hexagonal Ca2PH [P-6m2], pressure: 6 GPa by DFT-r2SCAN -> lattice constant a 4.550 Å, lattice constant c 5.313 Å, density 1.955 g/cm³, mean distance to the nearest neighbour 2.627 Å
WGeO4 [Pnna], -0.5% biaxial strain in the (010) plane by DFT-r2SCAN -> lattice constant a 5.519 Å, lattice constant b 11.44 Å, lattice constant c 4.962 Å, density 6.794 g/cm³, mean distance to the nearest neighbour 1.867 Å, shortest distance from W to its first shell of neighbours 1.811 Å
monoclinic AlCuCl4 [P2/m] by PBE+D3(BJ) -> lattice constant a 5.767 Å, lattice constant b 3.463 Å, lattice constant c 6.250 Å, density 3.092 g/cm³, mean distance to the nearest neighbour 2.349 Å, β of the conventional cell 91.93 °
FeB-type TiSi [Pnma], -1.6% [010] uniaxial strain by DFT-r2SCAN -> lattice constant a 6.557 Å, lattice constant b 3.575 Å, lattice constant c 5.003 Å, density 4.301 g/cm³, mean distance to the nearest neighbour 2.467 Å, shortest distance from Si to its first shell of neighbours 2.375 Å [expt.: TiSi (Pnma): a = 6.55, b = 3.64, c = 4.99 Å (published cell of synthetic TiSi, on the paper's own axes); unstrained TiSi (yeite, FeB type, Pnma): density 4.24 g/cm³ (single crystal, calculated from EBSD cell and empirical formula)]
orthorhombic Sn2CSi5 [Cmm2] by DFT-r2SCAN -> lattice constant a 7.616 Å, lattice constant b 7.762 Å, lattice constant c 5.515 Å, density 3.971 g/cm³, mean distance to the nearest neighbour 2.215 Å, shortest distance from Sn to its first shell of neighbours 2.298 Å
trigonal ordered InP0.5Sb0.5 [P3m1], P3m1 atomic arrangement with 50% mixed pairs by DFT-r2SCAN -> lattice constant a 4.392 Å, lattice constant c 14.52 Å, density 5.235 g/cm³, mean distance to the nearest neighbour 2.635 Å
monoclinic Ni2Mg3SrO6 [Cm] by PBE+U -> lattice constant a 13.63 Å, lattice constant b 3.111 Å, lattice constant c 6.329 Å, β of the conventional cell 103.6 °
trigonal VMnP2 [P-3m1] by DFT-PBE -> lattice constant a 3.204 Å, lattice constant c 5.913 Å, density 5.303 g/cm³, mean distance to the nearest neighbour 2.348 Å
trigonal ordered Mg0.5Zn0.5O [P3m1], -1.6% [0001] uniaxial strain by DFT-PBE -> lattice constant a 3.316 Å, lattice constant c 5.124 Å, density 4.140 g/cm³, mean distance to the nearest neighbour 1.993 Å, shortest distance from Mg to its first shell of neighbours 1.985 Å, longest distance from Mg to its first shell of neighbours 1.999 Å
orthorhombic Ti2SnSr3O9 [Cmmm], +1.6% (001) biaxial strain by DFT-PBEsol -> lattice constant a 5.673 Å, lattice constant b 17.03 Å, lattice constant c 3.926 Å, density 5.439 g/cm³, mean distance to the nearest neighbour 2.114 Å, shortest distance from Ti to its first shell of neighbours 1.953 Å
trigonal ordered MoS0.5Se0.5Te [P3m1] by r²SCAN+rVV10 -> lattice constant a 3.384 Å, lattice constant c 13.49 Å, density 6.928 g/cm³, mean distance to the nearest neighbour 2.591 Å
tetragonal ordered InP0.2As0.8 [I-4] by DFT (LDA) -> lattice constant a 9.465 Å, lattice constant c 5.988 Å, density 5.601 g/cm³, mean distance to the nearest neighbour 2.569 Å, shortest distance from P to its first shell of neighbours 2.532 Å, longest distance from P to its first shell of neighbours 2.532 Å
delafossite AgInO2 [R-3m] by DFT-PBEsol -> lattice constant a 3.283 Å, lattice constant c 18.82 Å, density 7.225 g/cm³, mean distance to the nearest neighbour 2.091 Å, shortest distance from In to its first shell of neighbours 2.179 Å, longest distance from In to its first shell of neighbours 2.179 Å [expt.: a = 3.276, c = 18.875 Å (3-layer polytype, powder X-ray diffraction)]
cubic WNb [Pm-3m] by DFT-PBE -> lattice constant a 3.239 Å, density 13.52 g/cm³, mean distance to the nearest neighbour 2.805 Å
tetragonal Ni3Co3FeMn [P-4m2], pressure: 3 GPa by DFT-PBEsol -> lattice constant a 3.494 Å, lattice constant c 6.843 Å, density 9.215 g/cm³, mean distance to the nearest neighbour 2.434 Å, shortest distance from Fe to its first shell of neighbours 2.422 Å, longest distance from Fe to its first shell of neighbours 2.471 Å
TiO2 [P42/nmc] by DFT-PBE -> lattice constant a 3.394 Å, lattice constant c 5.315 Å, density 4.333 g/cm³, mean distance to the nearest neighbour 1.895 Å [expt.: TiO2 (phase not stated): density 4.2 g/cm³ (300 K)]
HfW2TiSi4 [Pm], +0.5% biaxial strain in the (001) plane by DFT-PBEsol -> lattice constant a 4.893 Å, lattice constant b 4.034 Å, lattice constant c 6.059 Å, density 9.810 g/cm³, mean distance to the nearest neighbour 2.544 Å, shortest distance from Ti to its first shell of neighbours 2.605 Å
orthorhombic ZnHgCdTe3 [Imm2] by DFT-PBEsol -> lattice constant a 4.492 Å, lattice constant b 4.499 Å, lattice constant c 19.09 Å, density 6.551 g/cm³, mean distance to the nearest neighbour 2.729 Å
In4GaAlP6 [Pm], +3% uniaxial strain along [100] by DFT-PBE -> lattice constant a 7.327 Å, lattice constant b 4.064 Å, lattice constant c 10.00 Å, density 4.138 g/cm³, mean distance to the nearest neighbour 2.476 Å, shortest distance from P to its first shell of neighbours 2.399 Å
monoclinic CdSn2CaO4 [Pm], pressure: 1.5 GPa by DFT (LDA) -> lattice constant a 4.996 Å, lattice constant b 3.617 Å, lattice constant c 7.681 Å, density 5.571 g/cm³, mean distance to the nearest neighbour 2.116 Å, shortest distance from O to its first shell of neighbours 2.032 Å
monoclinic ordered Hf0.5Zr0.5GeO4 [P2] by DFT-r2SCAN -> lattice constant a 5.420 Å, lattice constant b 5.447 Å, lattice constant c 5.623 Å, density 6.164 g/cm³, mean distance to the nearest neighbour 1.907 Å, β of the conventional cell 118.2 °
trigonal ordered W0.5Mo0.5S1.25Se0.75 [P3m1], -1.5% (0001) biaxial strain by PBE+D3(BJ) -> lattice constant a 3.150 Å, lattice constant c 24.81 Å, density 7.453 g/cm³, mean distance to the nearest neighbour 2.438 Å, shortest distance from S to its first shell of neighbours 2.399 Å, longest distance from S to its first shell of neighbours 2.400 Å
orthorhombic NbPb2ScO6 [Amm2] by DFT-r2SCAN -> lattice constant a 8.063 Å, lattice constant b 5.841 Å, lattice constant c 5.947 Å, density 7.688 g/cm³, mean distance to the nearest neighbour 2.033 Å
tetragonal PtS, +2% (001) biaxial strain by DFT-PBEsol -> lattice constant a 3.544 Å, lattice constant c 5.967 Å, density 10.07 g/cm³, mean distance to the nearest neighbour 2.316 Å, shortest distance from Pt to its first shell of neighbours 2.316 Å, longest distance from Pt to its first shell of neighbours 2.316 Å [expt.: unstrained PtS (P42/mmc): density 10.04 g/cm³ (298 K); unstrained PtS (cooperite, P42/mmc): a = 3.47, c = 6.11 Å (298 K, X-ray diffraction)]
4H-Ge by DFT-PBEsol -> lattice constant a 4.008 Å, lattice constant c 13.12 Å, density 5.286 g/cm³, mean distance to the nearest neighbour 2.452 Å [expt.: a = 3.99, c = 13.107 Å (4-layer polytype, powder X-ray diffraction refinement); Ge (diamond, Fd-3m): density 5.3 g/cm³ (300 K)]
cubic WMnCd2O6 [Fm-3m] by PBE+U -> lattice constant a 7.998 Å
monoclinic Sn3Co3Si [Cm] by DFT-r2SCAN -> lattice constant a 12.18 Å, lattice constant b 3.798 Å, lattice constant c 5.384 Å, density 8.011 g/cm³, mean distance to the nearest neighbour 2.397 Å, β of the conventional cell 111.0 °
orthorhombic MoNbTe4 [Pmma], pressure: 2 GPa by rVV10 -> lattice constant a 13.65 Å, lattice constant b 3.635 Å, lattice constant c 6.287 Å, density 7.444 g/cm³, mean distance to the nearest neighbour 2.769 Å, mean distance from the Te site to its 3 nearest neighbours 2.787 Å
monoclinic CrWB8 [C2/m], +2.4% (001) biaxial strain by DFT-PBE -> lattice constant a 7.654 Å, lattice constant b 2.996 Å, lattice constant c 7.374 Å, density 6.400 g/cm³, mean distance to the nearest neighbour 1.855 Å, shortest distance from B to its first shell of neighbours 1.767 Å
orthorhombic PdPtW [Imm2] by DFT-PBEsol -> lattice constant a 2.756 Å, lattice constant b 3.921 Å, lattice constant c 8.203 Å, density 18.18 g/cm³, mean distance to the nearest neighbour 2.709 Å, shortest distance from W to its first shell of neighbours 2.742 Å
orthorhombic WVN2 [Pmn21], +4.5% (001) biaxial strain by DFT-r2SCAN -> lattice constant a 3.201 Å, lattice constant b 5.571 Å, lattice constant c 5.284 Å, density 9.263 g/cm³, mean distance to the nearest neighbour 1.946 Å, shortest distance from V to its first shell of neighbours 1.920 Å
AlTa3C2 MAX phase, +3.6% (0001) biaxial strain by DFT-r2SCAN -> lattice constant a 3.200 Å, lattice constant c 18.66 Å, density 11.91 g/cm³, mean distance to the nearest neighbour 2.323 Å, shortest distance from Al to its first shell of neighbours 2.847 Å, longest distance from Al to its first shell of neighbours 3.200 Å [expt.: unstrained AlTa3C2 (P63/mmc): a = 3.09, c = 19.135 Å (293 K, diffraction), density 12.2 g/cm³ (theoretical density from lattice parameters)]